Mg2Al2S5 [P-3m1, No. 164] / HSE06 / theoretical least direct gap: 3.16 eV / density: 2.32 g/cm³ / energy above competing phases: 25 meV/atom
silicon nitride [P2/m, No. 10] / r2SCAN / formation energy: -1.23 eV per atom [expt.: Si3N4 (P63): formation enthalpy -828 kJ/mol (powder, 298.15 K, fluorine combustion calorimetry)]